DFT results

crystal  symmetry  case  method  result  experiment
Ca7Mg16BeF48  Cm  (010) surface  DFT (r2SCAN)  E_surf 0.70 J/m2  -
Tl2Ti4O9  No. 2  -  r2SCAN+rVV10  average volume per atom 13.7 Å^3/atom  Tl2Ti4O9 (C2/m): volume = 13.78 Å³/atom (diffraction)